MS0 gives the (10-10) face of SrCaGe [No. 189] (t_film = 20.8 Å) (remark: doubtful) a work function of 2.14 eV. PBEsol+DMFT predicts that Sr₂Cu₃S₅ [No. 71] has a largest lasting moment of a d shell in the paramagnet of 0.010 μB, a largest instantaneous moment of a d shell of 0.390 μB and a mass enhancement of the quasiparticles of 1.002. DFT-PBEsol gives ScCo₄Zn [No. 216] a density of states within about 0.4 eV of the Fermi level of 1.158 states/eV per atom, a spin polarisation near the Fermi level of -54.63 % and a largest spin moment on one atom of 1.199 μB. DFT-r2SCAN gives a neutral S-on-Cu antisite in Cu2Cr3SbS8 [R-3m] (28-atom cell) a mean outward shift of the defect site's first shell of neighbours of 0.178 Å and a largest shift of a host atom of 0.305 Å. v2-sregTM predicts that a neutral interstitial lithium atom in CaCoTeO₆ [No. 149] (supercell of 27 atoms) has a density of states within about 0.4 eV of the Fermi level of 0.402 states/eV per atom, a spin polarisation near the Fermi level of -67.86 %, a net spin moment of the cell of 1.996 μB and a largest spin moment on one atom of 0.530 μB. DFT-r2SCAN predicts that a thin (001)-oriented layer of Au₂Cu (~11 Å thick) (remark: doubtful) has a density of states within about 0.2 eV of the Fermi level of 0.239 states/eV per atom. DFT-r2SCAN gives a neutral arsenic monovacancy (site 3 of 7) in ordered Ga₀.₅Al₀.₅As₀.₈₇₅Sb₀.₁₂₅ [No. 8] (32-atom cell, chemical potentials of the pure elements) a formation energy of 4.09 eV. DFT-HSE06 predicts that the (001) face of Pd₈CuGe₂ [No. 71] (t_film = 11.5 Å) has a density of states within about 0.2 eV of the Fermi level of 0.222 states/eV per atom. DFT-r2SCAN gives a neutral silicon antisite on the germanium site in ordered Ge₀.₅Si₀.₅O₂ [No. 109] (48-atom cell, chemical potentials of the pure elements) a formation energy of -3.15 eV. In the lab, bulk SiO2 (P42/mnm) shows an optical gap of 8.75 eV (single crystal, 290 K, optical absorption threshold). DFT-HSE06 predicts that the (110) surface of stishovite (SiO2) [P42/mnm] (8.9 Å film) has a calculated smallest direct gap of 5.634 eV. HISS predicts that an oxygen substitutional on fluorine (site 1 of 2) in In₂ZrF₆ [No. 12] (1 in every 18 substituted) has a calculated gap between filled and empty levels of 1.483 eV, a net spin moment of the cell of 1 μB and a largest spin moment on one atom of 0.138 μB. PBEsol+DMFT predicts that SrFeN2 [Cmce] has a largest lasting moment of a d shell in the paramagnet of 0.632 μB, a largest instantaneous moment of a d shell of 1.972 μB and a mass enhancement of the quasiparticles of 1.607. r2SCAN+SOC gives an aluminum substitutional on gallium (12-fold site) in AgGa₆ [No. 123] (1 in every 24 substituted) a density of states within about 0.4 eV of the Fermi level of 0.341 states/eV per atom. DFT-r2SCAN gives the (100) surface of SrRuSi2 [P21/m] (9.0 Å film) a work function of 2.34 eV. DFT-r2SCAN gives the (010) face of AgCuO₂ [No. 14] (t_film = 8.2 Å) a surface energy of 1.29 J/m². HSE12s gives Ta₈AgAu₃ [No. 1] a calculated band gap of 0.00 eV. AM05 predicts that AgGeSiP₃ [No. 8] has a density of states within about 0.4 eV of the Fermi level of 0.137 states/eV per atom. Measurements on undoped ZnO (P63mc) find a band gap of 3.4 eV (0 K). revM06 gives a neutral zinc monovacancy in ZnO [No. 61] (supercell of 32 atoms) a calculated widest gap near the Fermi level of 2.021 eV, a net spin moment of the cell of 2 μB and a largest spin moment on one atom of 0.631 μB. MACE-MPA-0 (machine-learned potential) gives a neutral aluminum monovacancy (site 1 of 2) in MnCo₅Al₄ [No. 123] (40-atom cell, chemical potentials of the pure elements) a formation energy of 3.29 eV. DFT-HSE06 predicts that RbAgI2 [I-4m2] has a calculated band gap of 3.26 eV. DFT-r2SCAN predicts that the (010) face of PtAuGa₂ [No. 26] (t_film = 12.7 Å) has a calculated band gap of 0.00 eV. DFT-HSE06 gives Sb₃Te₂Se₂ [No. 12] a formation energy of -0.10 eV per atom. DFT-HSE06 gives the (110) surface of CuMoO4 [Cmcm] (9.6 Å film) a largest spin moment on one atom of 0.995 μB. DFT-r2SCAN predicts that a neutral germanium monovacancy (site 3 of 7) in ordered Sn₀.₄₃₇₅Ge₀.₄₃₇₅Si₀.₁₂₅ [No. 156] (supercell of 48 atoms) has a mean outward shift of the defect site's first shell of neighbours of -0.380 Å and a largest shift of a host atom of 0.403 Å. vdW-DF-cx gives the (010) surface of CdZn4Te5 [Cm] (6.5 Å film) an electron affinity of 3.39 eV. DFT-HSE06 predicts that Pb₂SnMgTeS₃ [No. 2] has a formation energy of -0.62 eV per atom. In experiments on GaAlO3 (alloy, R-3c), the band gap is 6.45 eV (film, XPS energy-loss onset). HISS gives GaAlO3 [Cm] a calculated widest gap near the Fermi level of 5.926 eV and a calculated gap between filled and empty levels of 5.926 eV. rev-vdW-DF2 predicts that TiSnS₃Se [No. 6] has a formation energy of -0.88 eV per atom. DFT-r2SCAN gives MnCrFe4Pt2Pd4 [P-1] (remark: doubtful: it includes the strain energy of another functional's geometry) an energy of mixing from MnFe2PtPd2 and CrFe2PtPd2 in the C2/m structure of 1.872 meV/atom. Experimentally, ZnTe (F-43m) has a volume of 28.08 Å³/atom (diffraction). bond-order (force field) gives ZnTe [No. 181] (remark: doubtful: it relaxed to a cell whose proportions differ from the given one's by over 8%) a volume of 24.6 Å³ per atom. TASK gives the (100) face of orthorhombic TiPd martensite (t_film = 9.1 Å) a work function of 3.70 eV. DFT-HSE06 gives a silicon substitutional on indium (site 1 of 8) in ordered InP₀.₅As₀.₅ [No. 8] (1 in every 16 substituted) (remark: doubtful: it includes the strain energy of another functional's geometry) a substitution energy of 1.53 eV.